First-principles data

ordered CdTe0.75Se0.25 (space group P-43m); HSE06 hybrid DFT; computed smallest direct gap 1.303 eV
lithium nickel tungsten oxide Li2NiW2O8 (space group P-1), (010) in-plane biaxial strain of +2%, no out-of-plane cell relaxation; mBJ; net magnetic moment 0.15 μB per atom
Ge2BiSbTe5 (space group R3m), -1.6% (0001) biaxial strain; rev-vdW-DF2; volume 30.6 Å³ per atom
strontium hafnium tin oxide Sr2HfSnO6 (space group I4/m), in the Sr2TiSnO6 lattice; mBJ; computed smallest direct gap 6.528 eV
CuAlPBr, sheet; DFT-LDA (remark: doubtful); work function 4.71 eV
zinc-blende GaSb (space group F-43m), on the lattice of GaBi; r2SCAN meta-GGA; computed band gap 0.00 eV [measured: unstrained GaSb (F-43m): band gap = 0.8 eV (80 K, optical absorption edge)]
MgZn2O3 (space group Cm), Cm order with 39% unlike pairs; MACE-MPA-0+D3(BJ) (machine-learned potential); energy relative to the Cm order with 44% unlike pairs 2.120 meV/atom
ordered In0.5Sc0.5N (space group P3m1), -1% (0001) biaxial strain; GGA-PBEsol; lattice constant a 3.500 Å; lattice constant c 5.531 Å; density 5.314 g/cm³; mean distance to the nearest neighbour 2.105 Å; shortest distance from N to its first shell of neighbours 2.092 Å; longest distance from N to its first shell of neighbours 2.174 Å